PBEsol gives As substituting for Ge (next to 4 Si) in SnSi4Ge5 (Cm) (1 in 15) a unit-cell parameter a of 6.904 Å, a c-axis lattice parameter of 4.018 Å, an average of the 4 shortest interatomic distances from the doping site of 2.455 Å and an atomic volume change ΔΩ/Ω0 of 0.061 %.

r²SCAN gives In3PAs2 (Pmm2) a unit-cell parameter a of 4.273 Å, a b of 12.82 Å, a c-axis lattice parameter of 6.031 Å, a density ρ of 5.278 g cm⁻³, a mean nearest-neighbour distance of 2.598 Å and a mean interatomic distance between arsenic and its 4 nearest neighbouring atoms of 2.636 Å.

PBEsol predicts that Pb4SnSe4Te (R3m) (remark: doubtful: the gap is so narrow that the bands may be crossed or inverted) has a theoretical bandgap energy of 0.1 eV. Measurements on Pb4SnSe4Te (alloy, Fm-3m) find a band gap of 0.14 eV (300 K, handbook value).

PBEsol gives Fe2PtPd (I4/mmm) a total magnetic moment per atom of 1.6 μB per atom.

PBE predicts that the (001) surface of RuNi2Si6 (Immm) (thickness t = 17.5 Å) has a mean nearest-neighbour distance of 2.359 Å, a height difference between the highest and lowest nuclei in the film of 15.69 Å and a shortest interatomic distance of 2.344 Å.

PET-MAD-S 1.6 (machine-learned potential) predicts that HfTiSi4 (F222) has a polycrystalline shear modulus in the Voigt-Reuss-Hill approximation of 94.79 GPa and a Young's modulus (Voigt–Reuss–Hill average) of 229.9 GPa.

PBE predicts that the (110) surface of AlTaO4 (I4_1md) (thickness t = 4.6 Å) has a surface energy of 0.9 J m⁻².

PET-OMat-S (machine-learned potential) predicts that Cd8TeS3Se4 (R3m) has a formation enthalpy of -0.6 eV per atom.

PBEsol predicts that Hf2TiC3 (Cmmm) has an electronic density of states near the Fermi level (within about 0.4 eV) of 0.151 states/eV per atom.

PBEsol predicts that a Ga-for-Au substitution (GaAu) in Ti2PdAu (Pmm2) (dopant: Ga, 25%) has a unit-cell parameter a of 2.748 Å, a b of 4.601 Å, a c-axis lattice parameter of 4.888 Å, an average of the 12 shortest interatomic distances from the doping site of 2.771 Å and an atomic volume change ΔΩ/Ω0 of -1.055 %.

PBEsol gives the (10-10) surface of RuAl2 (P-3m1) (thickness t = 4.9 Å) a surface energy of 1.7 J m⁻².

PET-OMat-S (machine-learned potential) predicts that the (001) surface of LiSbS2 (C2/c) (thickness t = 5.5 Å) has a surface energy of 0.1 J m⁻².

PBE predicts that LiSbSe2 (P2_1/m) has a unit-cell parameter a of 5.797 Å, a b of 5.746 Å, a c-axis lattice parameter of 5.948 Å, a density ρ of 4.808 g cm⁻³, a mean nearest-neighbour distance of 2.661 Å and an interaxial angle β in the conventional cell of 92.17 degrees.

PBEsol predicts that a neutral Sr-site vacancy (VSr) in Sr2HfSnO6 (I4/m) (30-atom simulation cell) has a theoretical maximum gap around the Fermi energy of 4.021 eV and a theoretical energy gap between occupied and unoccupied states of 0.000 eV.

LAK predicts that the (11-20) surface of CaMgTe2 (P3m1) (thickness t = 7.1 Å) (remark: doubtful: it includes the strain energy of another functional's geometry) has a surface energy of 0.4 J m⁻².

LDA gives the (11-20) surface of WC-type NbN (thickness t = 10.3 Å) a WF of 4.3 eV. When NbN (phase not stated) is measured, the work function is 3.92 eV.